Simulation summary

formula  space group  method  remark  volume [Å³ per atom]  experiment
Cs<sub>3</sub>SnPb<sub>2</sub>I<sub>9</sub>  P-3m1  SevenNet-0 (machine-learned potential)  -  51.5  -
ordered Mg<sub>0.5</sub>Zn<sub>0.5</sub>O  P3m1  DFT-PBE  -  12.3  -
BaS2  C2/c  PBE+D3  -  29.4  volume 29.04 Å³/atom (diffraction)
ZnSnAsSb  R3m  DFT-r2SCAN  -  28.3  -
antimony oxybromide  P4/nmm  DFT (LDA)  -  18.9  -
ordered HgSe<sub>0.5</sub>Te<sub>0.5</sub>  Pmc2<sub>1</sub>  PET-OMat-S (machine-learned potential)  -  33.8  -
VHf2NbO8  I-4  DFT-PBEsol  -  10.6  -
In<sub>2</sub>GaAsSb<sub>2</sub>  P3m1  PET-MAD-S 1.6 (machine-learned potential)  -  30.7  -
TiVGeSi<sub>3</sub>  C2  DFT-PBE  -  13.9  -
Cd2Hg8S8TeSe  Pm  MACE-MPA-0 (machine-learned potential)  -  28.3  -
Sn<sub>2</sub>PbSiGe<sub>4</sub>  Pm  DFT-r2SCAN  -  27.5  -
chalcopyrite copper aluminum diselenide  -  DFT-PBEsol  -  21.3  volume 21.54 Å³/atom (diffraction)
Al<sub>6</sub>PAs<sub>5</sub>  Pm  GFN1-xTB (tight binding)  -  21.6  -
zinc-blende GaP  F-43m  SCAN  -  20.3  volume 20.24 Å³/atom (diffraction)
B<sub>8</sub>AsP<sub>3</sub>Sb<sub>4</sub>  I-4m2  DFT-PBEsol  -  14.8  -
1T-hafnium disulfide  P-3m1  r²SCAN+D3(BJ)  -  22.4  -
ZrTiNbN<sub>3</sub>  Imm2  PET-OMAD-S (machine-learned potential)  -  10.6  -
BiSbSe<sub>2</sub>Te  R3m  PET-OMat-S+D3(BJ) (machine-learned potential)  -  29.1  -
ordered Al<sub>0.75</sub>Ga<sub>0.25</sub>As  P-43m  GFN1-xTB (tight binding)  -  22.2  -
LaSO  Cmce  DFT-PBEsol  -  18.8  volume 19.43 Å³/atom (diffraction)
ZrTaW<sub>2</sub>Si<sub>8</sub>  C222  DFT-r2SCAN  -  14.5  -
BePbP<sub>2</sub>  R3m  DFT-r2SCAN  -  21.2  -
SrCd<sub>2</sub>PSb  P3m1  MACE-MPA-0 (machine-learned potential)  -  27.9  -
ReCrO6  P4/mmm  DFT-r2SCAN  doubtful  12.4  -